First-principles data

| Crystal | Symmetry | System | Functional | Computed bandgap energy [eV] | measured |
|---|---|---|---|---|---|
| rutile GeO2 | - | - | PBE0@PBE | 4.17 | band gap = 4.6 eV (rutile, single crystal, spectroscopic ellipsometry) |
| TiO2 | P42/nmc | at 16 GPa | PBE | 2.36 | TiO2 (phase not stated) at ambient pressure: band gap = 3.22 eV |